crystal & symmetry & case & method & result & measured \\
\hline
TiVI6 & P-31m & - & LDA (VWN) & net spin moment 0.3 Bohr magnetons per atom & - \\
LiCo$_4$PBi$_2$ & P4/mmm & - & DFT-PBEsol & N(E) within ~0.2 eV of E$_F$ 1.117 states/eV per atom & - \\
Cd$_2$Zn$_3$S$_3$Se$_2$ & R3m & -3% [0001] uniaxial strain & mBJ & calculated electronic band gap 2.8 eV & - \\
TaVN$_2$ & Pmm2 & - & SCAN & ΔH$_f$ -1.3 eV/atom & - \\
Na$_6$Cl$_5$Br & Cmmm & biaxially strained by -1.5% in the (010) plane, cell otherwise fixed & DFT (r2SCAN) & effective mass of electrons 0.39 m_0 & - \\
RuAl$_2$ & I4/mmm & - & WC & mean atomic volume 14 Å³ per atom & - \\
C15 ScIr$_2$ & - & - & MACE-MPA-0 (machine-learned potential) & mean atomic volume 17 Å³ per atom & volume 16.53 Å³/atom (diffraction) \\
Li2InSb & P4/mmm & - & DFT (LDA) & N(E) within ~0.2 eV of E$_F$ 0.290 states/eV per atom; average electron speed at the Fermi level 10.27 10⁵ m/s & - \\
Al4P3Sb & Amm2 & - & TASK & calculated lowest direct bandgap 1.359 eV & - \\
WC-type NbN & P-6m2 & - & r2SCAN+SOC & calculated electronic band gap 0.0 eV & NbN (Fm-3m): band gap 0 eV (a metal, no gap) \\
PtGeSeTe & R3m & - & MACE-MPA-0 (machine-learned potential) & lowest ω$_{opt}$(Γ) (< 0 if imaginary) 38.12 cm-1 & - \\
CuZr & Cm & -1% (001) biaxial strain & DFT (r2SCAN) & mean atomic volume 17 Å³ per atom & - \\